BaPtSb (I41md) was studied in r²SCAN+rVV10, where its computed energy band gap equals 0.0 eV. In the lab, BaPtSb (P-6m2) shows a band gap of 0 eV (a metal, no gap).
Within DFT (r2SCAN), WNi6Pd (P4/mmm) is found to have a bulk modulus of 228 GPa.
Within r²SCAN+rVV10, SrRhGe (P4/nmm) is found to have a computed energy band gap of 0.0 eV.
CdPd2PtO6 (Cmmm) was studied in hybrid DFT (HSE06), where its computed direct gap Eg^dir equals 0.45 eV, its computed SOC-corrected band gap equals 0.28 eV and its computed smallest same-k valence-to-conduction gap with SOC equals 0.28 eV.